DFT results

1. Mg7Se5Te2 (space group R3m), +1% axial strain in the [11-20] direction: DFT-HSE06 theoretical band gap 2.4 eV
2. TlZn2I5 (space group C2): DFT-HSE06 theoretical band gap 4.1 eV
3. Nb3VO10 (space group P1): DFT-r2SCAN longest distance from Nb to its first shell of neighbours 2.302 Å
4. Ni2PtCo3 (space group P2/m): DFT-PBEsol bulk modulus 238 GPa
5. RuLuBa2O6 (space group Fm-3m): vdW-DF-cx largest spin moment on one atom 1.754 μB; vs measured: ordered moment = 2.43 μB (powder, for Ru, 5 K, elastic neutron scattering)
6. Au4Ge (space group P4/nbm): DFT-PBEsol density of states within about 0.2 eV of the Fermi level 0.233 states/eV per atom
7. Mg3Rh4Ga (space group P4/mmm): DFT-HSE06 theoretical band gap 0.0 eV
8. Al3Pd4La (space group C2/m), +2% (0001) biaxial strain, out-of-plane dimension fixed: DFT-r2SCAN density of states within about 0.2 eV of the Fermi level 0.461 states/eV per atom, mean in-plane stress, positive in tension 5.295 GPa
9. Fe2TiSi (space group Fm-3m): OFR2 volume 11 Å³ per atom
10. LiPt2La3Mg3 (space group P-62m): vdW-DF2 (remark: doubtful: it includes the strain energy of another functional's geometry) formation energy -0.7 eV per atom
11. hexagonal lanthanum oxide (space group P-3m1), -2% axial strain in the [11-20] direction: BLYP electron effective mass 1.40 electron masses
12. VSn2S3Te3 (space group P3m1): rev-vdW-DF2 density of states within about 0.2 eV of the Fermi level 0.637 states/eV per atom, spin polarisation near the Fermi level 39.94 %, largest spin moment on one atom 1.399 μB
13. MgVBr6 (space group R-3): DFT-r2SCAN formation energy -1.3 eV per atom
14. C6H8N2O2 (space group P21/c), under 8 GPa pressure: rVV10 volume 7 Å³ per atom; vs measured: C6H8N2O2 (P21/c) at ambient pressure: volume = 9.31 Å³/atom (293 K, diffraction)
15. Ba2FePtO6 (space group Fm-3m), +1.6% biaxial strain in the (110) plane: OFR2 density of states within about 0.2 eV of the Fermi level 0.458 states/eV per atom, spin polarisation near the Fermi level -40.77 %, largest spin moment on one atom 3.762 μB
16. CaCdCu4O6 (space group Pmm2), +1% biaxial strain in the (001) plane: MS-PBEl reflectance at 589 nm 19.16 %, refractive index at 589 nm 1.983, extinction coefficient at 589 nm 0.955, refractive index at 193 nm 1.805, extinction coefficient at 193 nm 1.041
17. half-Heusler titanium cobalt antimonide (space group F-43m): DFT (LDA) volume 16 Å³ per atom
18. PbRuNbLi (space group F-43m): GAM (remark: doubtful) mean electronic relative permittivity 30.83, long-wavelength refractive index (mean over directions) 5.552
19. Cr2Zr3C2N3 (space group I4mm): DFT (LDA) density of states within about 0.2 eV of the Fermi level 0.389 states/eV per atom, spin polarisation near the Fermi level 43.69 %, largest spin moment on one atom 2.887 μB
20. MgGeAs2 (space group I-42d): DFT-HSE06 lattice constant a 5.955 Å, lattice constant c 11.11 Å, density 4.162 g/cm³, mean distance to the nearest neighbour 2.480 Å, shortest distance from Mg to its first shell of neighbours 2.614 Å, longest distance from Mg to its first shell of neighbours 2.614 Å
21. Cu2BaO2 (space group I41/amd), +1% axial strain in the [001] direction: DFT-PBEsol volume 16 Å³ per atom; vs measured: unstrained Cu2BaO2 (I41/amd): volume = 16.48 Å³/atom (diffraction)
22. WAs (space group I41md): TPSS density of states within about 0.2 eV of the Fermi level 0.630 states/eV per atom, mean Fermi velocity 4.081 10⁵ m/s
23. Ir2CoSi4 (space group C2/m): DFT-r2SCAN density 9.598 g/cm³, mean distance to the nearest neighbour 2.357 Å, lattice constant a 12.00 Å, lattice constant b 2.897 Å, lattice constant c 6.136 Å, β of the conventional cell 115.6 °
24. Mg2InN (space group R-3m): DFT-HSE06 formation energy -0.5 eV per atom